rhombohedral KIn₂Cu₃P₂ in R-3m, in the unit cell of KNa₂Cu₃P₂
functional: GGA-PBEsol
remark: without LO-TO splitting
highest zone-center phonon: 334 cm⁻¹

CsKH2 in R3m
functional: r²SCAN
remark: without LO-TO splitting
highest zone-center phonon: 759 cm⁻¹

orthorhombic TaIr₅ in Cmmm, (001) biaxial strain, ε = -0.75%
functional: SevenNet-0 (machine-learned potential)
remark: without LO-TO splitting
highest zone-center phonon: 155 cm⁻¹

monoclinic Ga₂AlInAs₃Sb in Cm, (100) plane strained biaxially by +2%, remaining dimensions unchanged
functional: GGA-PBEsol
remark: without LO-TO splitting
highest zone-center phonon: 328 cm⁻¹

KTlCu4Nb2S8 in Pm, -2% biaxial strain in the (100) plane
functional: GGA-PBEsol
remark: without LO-TO splitting
highest zone-center phonon: 449 cm⁻¹

tetragonal GaAl₄N₅ in I4/m, at 4 GPa
functional: GGA-PBEsol
remark: without LO-TO splitting
highest zone-center phonon: 701 cm⁻¹

cubic perovskite BaMoO₃, uniaxial [111] strain of -3%
functional: SG4
remark: without LO-TO splitting
highest zone-center phonon: 582 cm⁻¹

tetragonal Rb₂MgCl₄ in I4/mmm
functional: GGA-PBEsol
remark: without LO-TO splitting
highest zone-center phonon: 283 cm⁻¹

rhombohedral Ba₂LaTaO₆ in R-3, (10-10) biaxial strain, ε = -2.4%
functional: r²SCAN
remark: without LO-TO splitting
highest zone-center phonon: 798 cm⁻¹

tetragonal CdZnO₂ in P-4m2
functional: GGA-PBEsol
remark: without LO-TO splitting
highest zone-center phonon: 495 cm⁻¹

tetragonal CaCu₂SiS₄ in I-42m
functional: HSE
remark: without LO-TO splitting
highest zone-center phonon: 523 cm⁻¹

rhombohedral ZnSe in R3m, (0001) biaxial strain, ε = +1%
functional: Stillinger-Weber (force field)
remark: without LO-TO splitting
highest zone-center phonon: 334 cm⁻¹
experiment: unstrained ZnSe (zinc blende, F-43m): highest zone-centre phonon 205 cm⁻¹ (powder, 300 K, Raman scattering)

Mg3NbIr4 in P4/mmm
functional: SevenNet-0 (machine-learned potential)
remark: without LO-TO splitting
highest zone-center phonon: 327 cm⁻¹

Zn3GeN in Pm-3m
functional: PET-MAD-S 1.6 (machine-learned potential)
remark: without LO-TO splitting
highest zone-center phonon: 420 cm⁻¹

monoclinic La₃Bi₆SbAs₂ in C2/m, (010) biaxial strain, ε = +0.5%
functional: PET-OMat-S (machine-learned potential)
remark: doubtful: it relaxed to a cell whose proportions differ from the given one's by over 8%; without LO-TO splitting
highest zone-center phonon: 142 cm⁻¹

orthorhombic SnPbGe₂ in Pmc2₁
functional: GGA-PBEsol
remark: without LO-TO splitting
highest zone-center phonon: 220 cm⁻¹

hexagonal ZrNi₂Zn₃ in P6/mmm
functional: GGA-PBEsol
remark: without LO-TO splitting
highest zone-center phonon: 344 cm⁻¹

rhombohedral PtNi in R-3m, (11-20) biaxial strain, ε = +1%
functional: GGA-PBEsol
remark: without LO-TO splitting
highest zone-center phonon: 249 cm⁻¹

rhombohedral Ga₄NP₂Sb in R3m, in the unit cell of Ga₄NP₂As
functional: r²SCAN
remark: without LO-TO splitting
highest zone-center phonon: 657 cm⁻¹

monoclinic SO₂ in C2/c
functional: optPBE-vdW
remark: without LO-TO splitting
highest zone-center phonon: 852 cm⁻¹
experiment: SO2 (Aea2): highest zone-centre phonon 1322 cm⁻¹ (infrared absorption)

HfAuCu4 in F-43m, +2% biaxial strain in the (001) plane
functional: HSE
remark: without LO-TO splitting
highest zone-center phonon: 312 cm⁻¹

rhombohedral Ag₂TlPBr₆ in R-3
functional: r²SCAN
remark: without LO-TO splitting
highest zone-center phonon: 226 cm⁻¹

BaMg4La in F-43m
functional: HSE
remark: without LO-TO splitting
highest zone-center phonon: 254 cm⁻¹

monoclinic CdCu₂GeTeSe₃ in Cm
functional: GGA-PBEsol
remark: without LO-TO splitting
highest zone-center phonon: 251 cm⁻¹